DFT results

* Cr$_{4}$ZrSe$_{8}$ (P$\bar{3}$m1, trigonal), (0001)-plane biaxial strain: +2.25%: PBEsol+DMFT computed energy gap 0.00 eV
* TaHf$_{2}$C$_{2}$ (R$\bar{3}$m, rhombohedral): MACE-MPA-0 (machine-learned potential) min. optical phonon freq. at Γ (imag. as negative) 93.06 cm^-1
* Cs$_{2}$LiMnCl$_{6}$ (Fm$\bar{3}$m, cubic): PBEsol electronic density of states near the Fermi level (within about 0.2 eV) 0.327 states/eV per atom, spin polarisation in the vicinity of the Fermi level 100 %, maximum local spin moment 3.664 μB
* Fe$_{3}$PtSi$_{4}$ (R3, rhombohedral): rMS-RPBEl maximum local spin moment 0.756 μB
* Sr$_{2}$Ca$_{2}$Sb$_{2}$S (I4/mmm, tetragonal), in the Sr$_{2}$Ca$_{2}$Sb$_{2}$Se lattice: HSE06 computed smallest valence-to-conduction band gap at the same k-point 1.626 eV
* PbSi$_{3}$C$_{2}$Ge$_{2}$ (P$\bar{4}$m2, tetragonal): LDA (remark: doubtful: it includes the strain energy of another functional's geometry) ΔE$_{f}$ 0.11 eV per atom
* ScIrSi3 (I4mm): LDA electronic density of states near the Fermi level (within about 0.2 eV) 0.331 states/eV per atom
* Rh$_{3}$Pd$_{2}$ (R$\bar{3}$m, rhombohedral): TM electronic density of states near the Fermi level (within about 0.2 eV) 1.500 states/eV per atom
* Mo3Cr2C2N3 (I4mm): PBEsol electronic density of states near the Fermi level (within about 0.2 eV) 0.572 states/eV per atom, spin polarisation in the vicinity of the Fermi level 29.44 %, maximum local spin moment 2.407 μB
* WCu$_{2}$Zn (P4/mmm, tetragonal): HSE12 (remark: doubtful) average band velocity magnitude at E$_{F}$ 8.087 10⁵ m/s
* SnNi$_{4}$S$_{4}$ (I$\bar{4}$2m, tetragonal): r2SCAN+rVV10 ΔE$_{f}$ -0.18 eV per atom
* GeSb$_{2}$Te$_{4}$ (R$\bar{3}$m, rhombohedral), (0001)-plane biaxial strain: +3%: PBEsol (remark: doubtful) strain energy E$_{s}$ 8.067 meV/atom
* V$_{4}$RhPt (F$\bar{4}$3m, cubic), (001)-plane biaxial strain: +3.6%: r2SCAN electronic density of states near the Fermi level (within about 0.2 eV) 0.824 states/eV per atom, half-trace of the in-plane stress tensor (compression negative) 8.627 GPa
* C$_{6}$H$_{13}$ClN$_{2}$ (Cmc2$_{1}$, orthorhombic), at p = 1 GPa: HSE06+D3(BJ) volume per atom 7.6 Å³ per atom; vs experiment: C6H13ClN2 (Cmc21) at ambient pressure: volume 8.63 Å³/atom (295 K, diffraction)
* UAl$_{3}$ (Pm$\bar{3}$m, cubic), uniaxial strain ∥ [001]: +0.75%: PBEsol+SOC (remark: not the ground state) net magnetic moment μ 0.44 μB/atom
* Ta2Cd (I4/mmm): PBEsol (remark: without LO-TO splitting) ω$_{max}$(Γ) 173 cm^-1
* RhSnTe (P2$_{1}$/c, monoclinic), (010)-plane biaxial strain: -1.5%: HSE06 maximum first-shell Te–neighbour separation r$_{max}$ 2.897 angstrom, ε$_{⊥}$ (normal to the (010) plane) 0.901 %
* Cs$_{2}$BaTe$_{2}$ (Ibam, orthorhombic): PET-OMAD-S+D3(BJ) (machine-learned potential) volume per atom 51.1 Å³ per atom
* NbRh$_{2}$ (Fd$\bar{3}$m, cubic): LDA ΔE$_{f}$ -0.18 eV per atom
* Ti2Nb4Mo8AlAg (C2/m), -1.6% uniaxial strain along [100]: r2SCAN computed energy gap 0.00 eV
* Sb2Ga2SSe5 (P-3m1), +1% uniaxial strain along [11-20]: vdW-DF-cx electronic density of states near the Fermi level (within about 0.2 eV) 0.166 states/eV per atom
* rhombohedral RbK2Cu3P2 (R-3m), +2.25% [11-20] uniaxial strain, lateral dimensions fixed: HSE06 (remark: doubtful) electron band mass 0.43 m₀
* NaAlAsH (P63mc): PBEsol volume per atom 18.5 Å³ per atom
* ScTi$_{2}$N$_{3}$ (P$\bar{3}$m1, trigonal): RPA@r2SCAN ΔE$_{f}$ -1.87 eV per atom